Calculated properties

We ran DFT-PBEsol on GeO₈Si₃ (C2, no. 5) and found that its V/N is 15 Å³ per atom. We ran PET-OMat-S (machine-learned potential) on F₆NbZr (Fm3̄m, no. 225) (remark: without LO-TO splitting) and found that its highest phonon wavenumber at q = 0 (without LO–TO splitting) is 555 cm^-1. We ran DFT (LDA) on rock salt InSb ((001) biaxial strain, ε = +1.5%) and found that its minimum optical phonon frequency ω_min at the Γ point (imaginary modes negative) is 90.57 cm^-1. When GeLu₂Ru₂Si (Pmn2₁, no. 31) is calculated with DFT-PBE, the mass density is 10.18 g cm⁻³, the avg. NN distance rNN is 2.619 Å, the lattice parameter a is 4.277 Å, the b is 6.893 Å and the average Lu-site bond length (16 nearest neighbors) is 3.175 Å. We ran r2SCAN+D3(BJ) on CaCl₂Cs₂H₂ (P4/mmm, no. 123) (remark: doubtful) and found that its direction-averaged hole mass mh (harmonic mean) is 3.643 m0. We ran DFT-PBE on Cd₃Pb₂S₄Se (Imm2, no. 44) (constrained to the Pb₂Zn₃S₄Se lattice) and found that its me* is 1.32 m0. We ran DFT-HSE06 on AlSe₈V₄ (F4̄3m, no. 216) (constrained to the V₄AlS₈ lattice) and found that its maximum local spin moment is 1.464 μB. We ran DFT-PBEsol on EuAu2Sn (Fm-3m) (+2.4% biaxial strain in the (110) plane, other dimensions held) (remark: doubtful) and found that its density of states within about 0.2 eV of the Fermi energy is 1.070 states/eV per atom and its spin polarization near EF is 64.68 %. When Ag₂Na (Fd3̄m, no. 227) (at p = 2.5 GPa) is calculated with MACE-MPA-0 (machine-learned potential), the shear modulus (VRH average) is 23.45 GPa, the E_Hill is 61.16 GPa, the c11 is 74.29 GPa, the c12 is 40.91 GPa, the c44 is 29.45 GPa and the Hill-averaged Poisson ratio is 0.304. We ran GFN1-xTB (tight binding) on B20 CoSi (uniaxial strain ∥ [001]: +2%, transverse dimensions constant) and found that its elastic strain energy is 4.300 meV/atom and its uniaxial tensile stress (negative in compression) is 5.748 GPa. When half-Heusler GeNiTi is calculated with DFT-PBEsol, the incompressibility is 163 GPa. We ran DFT-PBE on Cd₃CoS₂Se₂ (Amm2, no. 38) (nonmagnetic calculation) and found that its energy difference ΔE relative to the calculation started from ferromagnetic (FM) order is 619.8 meV per Co atom. Experiment gives AlAs (F-43m) a smallest direct gap of 3.1 eV (300 K, at Gamma). When wurtzite AlAs (P63mc) is calculated with rev-vdW-DF2, the calculated minimum direct band gap is 1.731 eV. In the lab, LuO4Ta (P2/c) shows a volume of 11.92 Å³/atom (diffraction). When LuO₄Ta (P4̄m2, no. 115) is calculated with MACE-MPA-0 (machine-learned potential), the V/N is 11 Å³ per atom. When AlAs₄In₄P (Cm, no. 8) (-3% biaxial strain parallel to (010), zero out-of-plane strain) is calculated with DFT-r2SCAN, the direction-averaged hole mass mh (harmonic mean) is 0.160 m0, the elastic strain energy is 24.42 meV/atom and the average of the two in-plane principal stresses (tension taken as positive) is -5.170 GPa. We ran PET-OMAD-S (machine-learned potential) on H₈Li₃N₄Tl (I4̄, no. 82) and found that its minimum optical phonon frequency ω_min at the Γ point (imaginary modes negative) is 16.49 cm^-1. In experiments on Cu2In (P63/mmc), the formation enthalpy is -24 kJ/mol (η). When η-Cu₂In is calculated with DFT (LDA) (remark: doubtful: it includes the strain energy of another functional's geometry), the formation energy from the elements is 0.1 eV atom⁻¹. We ran DFT-PBE on Pb2SeTe (R-3m) and found that its formation energy from the elements is -0.5 eV atom⁻¹. As measured, SiZr (Cmcm) has a volume of 17.49 Å³/atom (diffraction). When SiZr (Cmmm, no. 65) is calculated with DFT-PBEsol, the V/N is 17 Å³ per atom. When AlAsIn₂Sb₂ (P3m1, no. 156) ((0001) biaxial strain, ε = +2%) is calculated with DFT (LDA), the elastic strain energy is 8.004 meV/atom and the average of the two in-plane principal stresses (tension taken as positive) is 2.060 GPa. When zinc blende MnN (F4̄3m, no. 216) is calculated with DFT-PBEsol (remark: doubtful), the density of states within about 0.2 eV of the Fermi energy is 0.575 states/eV per atom. When Au₂Ge₂Te₅ (P3̄m1, no. 164) (constrained to the Ge₂Sc₂Te₅ lattice) is calculated with rVV10, the avg. NN distance rNN is 3.022 Å and the average Au-site bond length (6 nearest neighbors) is 3.001 Å. We ran GFN1-xTB (tight binding) on As₃Ga₄Sb (P4̄3m, no. 215) and found that its shear modulus (VRH average) is 21.73 GPa, its E_Hill is 57.83 GPa, its c11 is 79.48 GPa, its c12 is 45.67 GPa, its c44 is 25.70 GPa and its Hill-averaged Poisson ratio is 0.331. When SrAl2SnO6 (R32) is calculated with rigid-ion Morse (force field), the V/N is 11 Å³ per atom.